Simulation summary

Crystal	Space group	Case	Method	Remark	Result	lab value
Bi2BrICl4	-	two-dimensional structure	DFT (PBE)	-	calculated smallest direct gap 3.158 eV	-
In2AlP2As	P3m1, No. 156	-	r²SCAN+D4	-	formation energy per atom -0.45 eV/atom	-
In3Al2GaP3As3	Cm	-1% uniaxial strain along [001]	DFT (PBEsol)	-	cell volume per atom 24.0 A^3/atom	-
FeSeS	Pmn21	-	DFT (PBEsol)	-	cell volume per atom 14.5 A^3/atom	-
K2SeBr6	Fm-3m, No. 225	+0.5% (001) biaxial strain	PET-OMAD-S (machine-learned potential)	-	elastic strain energy 0.078 meV/atom; mean in-plane stress (negative in compression) 0.086 GPa	-
simple cubic Sn	-	-	optB88-vdW	-	density of states N(E) averaged over approximately EF ± 0.4 eV 0.589 states/eV per atom	-
SiO2	Ama2, No. 40	+2% (100) biaxial strain	GLLB-SC	-	electron effective mass m* 0.60 m0	SiO2 (amorphous): electron mass = 0.5 m_e (film, tunnelling effective mass, thermally grown thin oxide, Fowler-Nordheim tunnelling)
Co2NiSi6	I4/mmm, No. 139	[110] axis strained uniaxially by -1%	WC	-	calculated band gap 0.00 eV	-
Cr2AgTe4	Fd-3m, No. 227	-1% (001) biaxial strain	PET-OMat-S (machine-learned potential)	-	cell volume per atom 27.0 A^3/atom	unstrained Cr2AgTe4 (Fd-3m): volume = 26.25 Å³/atom (diffraction)
TiO2-II	-	uniaxial [010] strain of +2%, laterally clamped	GFN1-xTB (tight binding)	-	mh* (harmonic average over directions) 1.103 m0; elastic strain energy 2.328 meV/atom; uniaxial stress σ (positive in tension) 4.065 GPa	unstrained TiO2 (anatase, I41/amd): hole mass = 0.8 m_e (298 K)
SrMgF4	P4/mmm, No. 123	-	DFT (PBEsol)	-	lowest zone-centre optic mode frequency (negative when imaginary) 43.14 cm⁻¹	-
hexagonal close-packed Ir	-	at 15 GPa	PET-OMat-S (machine-learned potential)	-	lowest zone-centre optic mode frequency (negative when imaginary) 118.9 cm⁻¹	-
ZrTaCoSi2	I-4m2, No. 119	-	DFT (PBE)	-	magnetic moment per atom 0.33 Bohr magnetons per atom	-
PtPdNi2Ge4	Pm	-3% uniaxial strain along [001]	DFT (PBE)	-	cell parameter a 5.657 angstrom; cell length b 3.652 angstrom; unit cell dimension c 5.884 angstrom; volumetric mass density 9.691 g/cc; mean NN distance 2.438 angstrom; shortest bond length from Ni to its first coordination sphere 2.440 angstrom	-
PtZnO2	P4/nmm	-	r2SCAN meta-GGA	doubtful: it includes the strain energy of another functional's geometry	formation energy per atom -0.68 eV/atom	-
Sr2NiMoO6	Fm-3m, No. 225	-	DFT (PBEsol)	-	cell parameter a 7.804 angstrom; volumetric mass density 5.951 g/cc; mean NN distance 2.087 angstrom	-